Crystal	Space group	System	measured	Theory	Remark	Result
Zr2O3S	Pmm2	-2% biaxial strain in the (001) plane	-	PBE	-	maximum distance from S to its first-shell neighbors 2.777 Å; out-of-plane strain normal to (001) 2.755 %
Te2Se7	P1	-	-	PBEsol	-	heat of formation -0.01 eV per atom
Pb3SiGe4	P3m1, #156	-0.75% uniaxial strain along [1-100]	-	PBEsol	-	mean density of states in a window of roughly ±0.2 eV centred on E_F 0.163 states/eV per atom; ΔE vs. the undeformed cell 0.339 meV/atom; σ (uniaxial, tension positive) -0.490 GPa
PbSnS2	-	two-dimensional crystal	-	PBE	-	lattice constant a 4.172 Å; cell length b 4.280 Å; average nearest-neighbor distance 2.640 Å; vertical height h between the lowest and highest atoms 2.825 Å; d_min(Sn–first shell) 2.609 Å; maximum distance from Sn to its first-shell neighbors 2.773 Å
Hf3Zr3Al6C10	P3m1, #156	+1.5% biaxial strain in the (11-20) plane	-	PBE	-	mean density of states in a window of roughly ±0.4 eV centred on E_F 0.093 states/eV per atom; ΔE vs. the undeformed cell 7.076 meV/atom; mean in-plane stress σ_∥ (positive = tensile) 6.174 GPa
CoCuAl	Imma, #74	at 12 GPa	-	WC	-	computed electronic band gap 0.00 eV
CoFe	Cmmm, #65	at 6 GPa	CoFe (phase not stated) at ambient pressure: saturation moment per atom 2.4 μB (293 K)	PBE	-	magnetic moment 2.13 Bohr magnetons per atom
Li2CdSnS4	Pmn21, #31	-	band gap 3.26 eV (powder, diffuse reflectance)	HSE06@PBE	-	computed lowest direct bandgap 2.999 eV
D022 tantalum trialuminide	-	-	-	SevenNet-0 (machine-learned potential)	without LO-TO splitting	top zone-centre optical mode 310 cm-1
rock salt lithium chloride	Fm-3m, #225	-	band gap 9.4 eV	TASK	-	computed lowest direct bandgap 9.680 eV
ordered Si0.5Ge0.5	Pmma, #51	-	-	GFN1-xTB (tight binding)	-	V/N 23.1 Å³ per atom
Li3Au5	P3m1, #156	-	-	rSCAN	-	computed electronic band gap 0.00 eV
ScTaCl8	P2, #3	-1% biaxial strain in the (001) plane	-	PBE+D3(BJ)	-	computed electronic band gap 2.07 eV
nickel	Fm-3m, #225	-	bulk modulus 176 GPa (fcc, commercial purity)	r2SCAN	-	B_0 218 GPa
WMnB8	P2/m, #10	-	-	LAK	-	mean density of states in a window of roughly ±0.2 eV centred on E_F 0.098 states/eV per atom; degree of spin polarisation around E_F 8.78 %; highest spin moment of any atom 0.899 Bohr magnetons
SnCdS2	P4/mmm, #123	+2% uniaxial strain along [100]	-	PET-OMAD-S (machine-learned potential)	-	V/N 21.6 Å³ per atom
Na3LiNb4O12	C2, #5	+1.5% biaxial strain in the (001) plane, other dimensions held	-	HSE06@PBE	-	computed electronic band gap 5.64 eV
BaAg2Pb	R-3m, #166	-	-	LDA	-	computed electronic band gap 0.00 eV
rutile GeO2	P42/mnm	-	band gap 4.68 eV (rutile)	HSE06@PBE	-	computed electronic band gap 2.96 eV
CdCu5	P6/mmm, #191	-	-	r2SCAN	-	V/N 13.8 Å³ per atom
K3BiCl6	Fm-3m	-	-	PBEsol	-	V/N 34.9 Å³ per atom
rock-salt TaC	Fm-3m	-	-	PBE	-	mean density of states in a window of roughly ±0.2 eV centred on E_F 0.321 states/eV per atom; Fermi velocity averaged over the Fermi surface 9.453 10⁵ m/s
HfTaNbZrO8	Cmm2, #35	+1% uniaxial strain along [100]	-	PBE	-	ΔE vs. the undeformed cell 1.274 meV/atom; σ (uniaxial, tension positive) 3.515 GPa
CsCl-type MnNi	-	on the lattice of MnZn	-	PBEsol	-	mean density of states in a window of roughly ±0.2 eV centred on E_F 0.759 states/eV per atom; Fermi velocity averaged over the Fermi surface 3.671 10⁵ m/s; degree of spin polarisation around E_F -55.08 %; highest spin moment of any atom 3.557 Bohr magnetons